compound	symmetry	case	lab value	theory	remark	result
ZrSnSe4	No. 10	2D form, N = 2 layers	-	PBE+D3(BJ)	-	mean nearest-neighbour (NN) spacing 2.694 Å; geometric thickness (center to center of the outermost atoms) 9.312 Å; mean interlayer d-spacing 6.098 Å
calcium diantimonide(0 1 0)	No. 11	film 4.3 angstroms in thickness	-	PW91	-	E_vac − EF 4.2 eV
HfZrO4	P21/m	(010) surface, 7.1 Å film	-	GGA-PBEsol	-	ionization potential (IP) 5.8 eV
Se3S5	No. 8	-	-	PBE+D3(BJ)	-	ΔHf 0.1 eV atom⁻¹
Bi2AsSbSe3Te3	-	sheet	-	GGA-PBEsol	-	ΔHf -0.2 eV atom⁻¹
NaHS	P21/m	neutral H vacancy, 36-atom cell	-	r²SCAN	-	total spin magnetic moment of the cell 1.001 μB; maximum local spin moment 0.491 μB
cubic gallium monophosphide(1 1 0)	-	film 9.7 angstroms in thickness	electron affinity 3.45 eV (single crystal, (110) face, cleaved surface, approximate preliminary value, photoemission)	r²SCAN	-	conduction band minimum below the vacuum level 4.3 eV
CoFe	-	film with its surfaces parallel to the (110) planes, about 10 Å thick, with palladium in place of the outermost iron	-	r²SCAN	-	E_vac − EF 4.9 eV
Ti2MoAl	No. 225	-	-	GGA-PBE	doubtful: it includes the strain energy of another functional's geometry	ΔHf -0.3 eV atom⁻¹
Cs2HF(11-20)	No. 166	film 8.6 angstroms in thickness	-	GGA-PBE	doubtful: it includes the strain energy of another functional's geometry	specific surface energy 0.2 J/m^2
MgSnAs2	R3m	(11-20) surface, 6.4 Å film	-	BLYP	doubtful: it includes the strain energy of another functional's geometry	specific surface energy 0.4 J/m^2
2H-WSe2	P63/mmc	Cl substituting for Se, 1 in 16	-	r²SCANh	-	computed energy separation between the highest filled and lowest empty states 0.000 eV
W2MoN3	No. 187	V_N^0 (next to 3 Mo and 3 W), 24 atoms per supercell	-	GGA-PBEsol	-	DOS within ~0.4 eV of EF 0.448 states/eV per atom
Heusler Co2MnGa	Fm-3m	-	-	MACE-MPA-0 (machine-learned potential)	-	mean atomic volume 12 Å³ per atom
MgCdZn4O6	P3m1	neutral Zn vacancy (site 3 of 4), 36-atom cell, from the pure elements	-	MACE-MPA-0 (machine-learned potential)	-	E_form 4.3 eV
dhcp K	P63/mmc	(10-10) surface, 16.3 Å film	K (Im-3m): work function 2.29 eV	GGA-PBEsol	-	E_vac − EF 2.4 eV
HfSnO4	No. 113	V_Hf^0, 48-atom supercell, elemental reference states	-	GGA-PBE	doubtful: it includes the strain energy of another functional's geometry	E_form 17.4 eV
Co2AlO4	No. 74	-	-	GGA-PBEsol	-	maximum local spin moment 2.352 μB
MoReS2Te2	No. 44	Br_Te (next to 1 Mo and 2 Re), on 1 of 8 sublattice sites	-	GGA-PBEsol	-	DOS within ~0.4 eV of EF 0.330 states/eV per atom
Ba2RuNbO6	P4/mmm	N substituting for O (next to 2 Nb), 16.7% N	-	GGA-PBEsol	doubtful	total spin magnetic moment of the cell 1.147 μB; maximum local spin moment 0.770 μB
RuGeO4(0 1 0)	No. 65	film 9.5 angstroms in thickness	-	GGA-PBE	-	E_vac − EF 6.3 eV
KFeTe2	No. 15	Co_Fe, doped at 1 in 8, biaxially strained by +3% in the (010) plane	-	r²SCAN	doubtful: it includes the strain energy of another functional's geometry	substitution energy 0.7 eV
rhombohedral graphite (carbon)	No. 166	-	a = 2.46, c = 10.1 Å (graphite, rhombohedral (β), hexagonal axes)	rev-vdW-DF2	-	a-axis lattice constant 2.465 Å; mean nearest-neighbour (NN) spacing 1.423 Å
CuIn2PS2(1 0 0)	No. 119	film 8.0 angstroms in thickness	-	GGA-PBEsol	-	specific surface energy 0.6 J/m^2